Mg4Au3 (space group I4/mmm), +3.6% (110) biaxial strain | HSE06 | density of states N(E) averaged over approximately EF ± 0.2 eV 0.278 states/eV per atom | ΔE vs. the undeformed cell 19.46 meV per atom | ⟨σ∥⟩ (tension positive) 4.194 GPa
Ti3Pt3GeSi2 (space group Imm2) | HSE06 | theoretical energy gap 1.69 eV
C8H6N2O2Te4 (space group P-1), +3% equibiaxial strain in (010), other strain components zero | r2SCAN-L (remark: doubtful: the gap is so narrow that the bands may be crossed or inverted) | theoretical energy gap 0.12 eV
NbVO5 (space group P4/nmm), uniaxial strain ∥ [100]: +1.5% | optB88-vdW | direction-averaged hole mass mh (harmonic mean) 2.253 m0 | ΔE vs. the undeformed cell 1.268 meV per atom | σ_uniaxial (tensile > 0) 2.055 GPa
LiPdSr2As2 (space group P-6m2), uniaxial strain ∥ [010]: -0.5% | r2SCAN | lattice parameter c 8.651 angstrom | ρ 5.151 g/cm³ | average nearest-neighbor distance 2.765 angstrom | smallest first-neighbour distance of arsenic 2.505 angstrom | longest center-to-vertex distance in the As coordination polyhedron 2.513 angstrom | average lateral strain 0.135 %
Sn2MgCaP4 (space group I-4) | PET-MAD-S 1.6+D3(BJ) (machine-learned potential) | B0 52 GPa
VTiNbS6 (space group Cm), -1.5% uniaxial strain along [010] | r2SCAN+D3(BJ) | density of states N(E) averaged over approximately EF ± 0.2 eV 0.188 states/eV per atom | spin polarization ratio near the Fermi energy 54.17 % | largest atomic spin magnetic moment 1.225 Bohr magnetons
Co2NiPd3 (space group P3m1) | EAM (force field) | elastic constant C44 44.13 GPa | VRH Poisson's ratio 0.358 | polycrystalline longitudinal sound velocity 4.819 km/s | isotropic aggregate VS 2.267 km/s | Debye characteristic temperature from elastic data 321.7 K
Sc2CuAgO4 (space group C2/m), at 1.5 GPa | r2SCAN | average volume per atom 13.2 Å³ per atom
AlNb4 (space group Fmmm), uniaxial strain ∥ [001]: -1.5% | r2SCAN | density of states N(E) averaged over approximately EF ± 0.2 eV 0.940 states/eV per atom | ΔE vs. the undeformed cell 2.441 meV per atom | σ_uniaxial (tensile > 0) -2.507 GPa
CdGe5O6, isolated sheet | HSE06 | theoretical minimum direct energy gap 2.083 eV
SnCu3 (space group P63/mmc) | r2SCAN (remark: doubtful) | density of states N(E) averaged over approximately EF ± 0.2 eV 0.268 states/eV per atom
LiNaBi2Te4 (space group Imma), Imma order with 62% unlike pairs | LDA (remark: doubtful: it includes the strain energy of another functional's geometry) | formation energy -0.46 eV/atom
BaSiS3 (space group C2/m) | GLLB-SC | direction-averaged hole mass mh (harmonic mean) 1.780 m0
CsTl2OCl (space group P4/mbm) | HSE06 | density of states N(E) averaged over approximately EF ± 0.4 eV 0.070 states/eV per atom
WSeTe (space group P3m1), keeping the PtSeTe lattice | r2SCAN+rVV10 | density of states N(E) averaged over approximately EF ± 0.2 eV 0.679 states/eV per atom
La4GeAsTe2 (space group P2/m) | MACE-MPA-0 (machine-learned potential) | average volume per atom 32.4 Å³ per atom
Co2B (space group P63/mmc) | HSE06 | average volume per atom 9.2 Å³ per atom [experimental value: Co2B (I4/mcm): volume = 8.85 Å³/atom (diffraction)]
SrSn3Ti4O12 (space group Amm2), at 12 GPa | HSE06 | theoretical energy gap 1.86 eV
CsHgSbCl6 (space group P312) | GW (G₀W₀@HSE06) | theoretical energy gap 4.69 eV
Pu2O2S (space group P-3m1), uniaxial strain ∥ [0001]: +1.6% | WC | largest atomic spin magnetic moment 4.585 Bohr magnetons
Ga3BP4 (space group I-42m), at 6 GPa | r2SCAN | ΔV/V -5.116 %
ThSeF2 (space group Pmmn) | PBEsol | isotropic aggregate VS 2.289 km/s | Debye characteristic temperature from elastic data 297.6 K
MoSe2 (space group P21/m), -3.6% (001) biaxial strain | PBEsol+DMFT | largest local d moment surviving at long times in the paramagnet 0.086 Bohr magnetons | maximum short-time (τ = 0) d-shell moment 1.728 Bohr magnetons | quasiparticle mass enhancement factor m*/mb 1.055
Mg4Ir3 (space group R-3m) | PET-OMat-S (machine-learned potential) (remark: doubtful: it relaxed to a cell whose proportions differ from the given one's by over 8%) | lowest zone-centre optic mode frequency (negative when imaginary) 58.65 cm-1
InWO4 (space group P-3m1) | HSE06 (remark: doubtful) | direction-averaged hole mass mh (harmonic mean) 6.230 m0
Nb2C (space group P-3m1), +1.5% (10-10) biaxial strain | PBEsol | average volume per atom 14.0 Å³ per atom
Sn6Co5Au (space group P-3m1) | TPSS | density of states N(E) averaged over approximately EF ± 0.4 eV 0.681 states/eV per atom | spin polarization ratio near the Fermi energy -28.10 % | largest atomic spin magnetic moment 1.023 Bohr magnetons
ordered Co2Si0.5Ge0.5 (space group Pmc21) | PBEsol | density of states N(E) averaged over approximately EF ± 0.4 eV 1.071 states/eV per atom | spin polarization ratio near the Fermi energy -8.25 % | largest atomic spin magnetic moment 0.391 Bohr magnetons
Ga2B2NP3 (space group P3m1) | HSE06 | density of states N(E) averaged over approximately EF ± 0.2 eV 0.054 states/eV per atom
C10H24N2O4 (space group C2/m) | HSE06+D3(BJ) | average electron effective mass 4.10 m0
C9H8BrNTe (space group P-1) | HSE06+D3(BJ) | average electron effective mass 1.68 m0